DFT results

At the DFT-r2SCAN level, hexagonal Ga$_{2}$B$_{2}$N$_{3}$As [P-6m2, No. 187] (remark: doubtful: it includes the strain energy of another functional's geometry) shows an energy of formation of 0.21 eV/atom.

According to optB88-vdW, monoclinic ZrSSe [P2/m, No. 10] has an energy of formation of -1.71 eV/atom.

According to PW91, orthorhombic GeSnO$_{3}$ [Amm2, No. 38] (remark: doubtful: it includes the strain energy of another functional's geometry) has an energy of formation of -1.26 eV/atom.

According to PBE+U, tetragonal FeCo$_{2}$As$_{2}$O$_{9}$ [I4cm, No. 108] has an energy of formation of -1.43 eV/atom.

According to PET-MAD-S 1.6 (machine-learned potential), LiBiSe2 [P4mm] has an energy of formation of -0.76 eV/atom.

At the PBEsol+D3(BJ) level, tetragonal LiCuF$_{2}$ [P4/mmm, No. 123] (remark: doubtful: it relaxed to a cell whose proportions differ from the given one's by over 8%) shows an energy of formation of -1.73 eV/atom.

According to MACE-MPA-0+D3(BJ) (machine-learned potential), tetragonal perovskite SrHfO$_{3}$ has an energy of formation of -3.65 eV/atom. Experiment gives SrHfO3 (monoclinic) a formation enthalpy of -1783.6 kJ/mol, or -3.6972 eV/atom (298 K).

According to WC, rhombohedral GaAl$_{3}$O$_{6}$ [R3, No. 146] (remark: doubtful: it includes the strain energy of another functional's geometry) has an energy of formation of -2.78 eV/atom.

According to DFT-r2SCAN, trigonal HfSnS$_{3}$Se [P3m1, No. 156] (remark: doubtful: it includes the strain energy of another functional's geometry) has an energy of formation of -1.13 eV/atom.

According to DFT-PBE, CsCl-type ScPd has an energy of formation of -0.93 eV/atom. Experimentally, it has a formation enthalpy of -179 kJ/mol.

According to DFT-PBEsol, hexagonal TiSiO$_{4}$ [P6$_{3}$mc, No. 186] has an energy of formation of -2.87 eV/atom.

According to PBE+D3, tetragonal Mg$_{6}$Zn$_{2}$GaN [P4/mmm, No. 123] (remark: doubtful: it includes the strain energy of another functional's geometry) has an energy of formation of 0.06 eV/atom.

According to revPBE, monoclinic GeSnO$_{4}$ [P2$_{1}$/c, No. 14] (remark: doubtful: it includes the strain energy of another functional's geometry) has an energy of formation of -1.42 eV/atom.

At the RPBE level, tetragonal MgN$_{2}$ [I4/mmm, No. 139] shows an energy of formation of 0.25 eV/atom.

According to MACE-MPA-0 (machine-learned potential), trigonal Zn$_{6}$Te$_{5}$S [P31m, No. 157] has an energy of formation of -0.54 eV/atom.

At the DFT-PBEsol level, orthorhombic Ti$_{3}$MoAl$_{8}$ [Amm2, No. 38] shows an energy of formation of -0.37 eV/atom.

According to SevenNet-l3i5 (machine-learned potential), cubic CuFe$_{2}$Se$_{4}$ [Fd-3m, No. 227] has an energy of formation of -0.29 eV/atom.

At the DFT-r2SCAN level, ZrGe2SiO8 [Pmmm] shows an energy of formation of -2.36 eV/atom.

According to DFT-PBE, cubic Mn$_{3}$Sb [Pm-3m, No. 221] has an energy of formation of 0.08 eV/atom.

According to rev-vdW-DF2, trigonal SiSSe [P3m1, No. 156] has an energy of formation of -0.48 eV/atom.

According to PET-MAD-S 1.6 (machine-learned potential), triclinic AgGeF$_{6}$ [P-1, No. 2] has an energy of formation of -2.12 eV/atom.

According to optB88-vdW, a 2D sheet of BiSb$_{3}$S$_{6}$ has an energy of formation of -0.33 eV/atom.

According to AM05, cubic In$_{3}$ScN$_{4}$ [P-43m, No. 215] has an energy of formation of -0.34 eV/atom.

According to DFT-PBE, trigonal SnGe$_{7}$ [P3m1, No. 156] has an energy of formation of 0.05 eV/atom.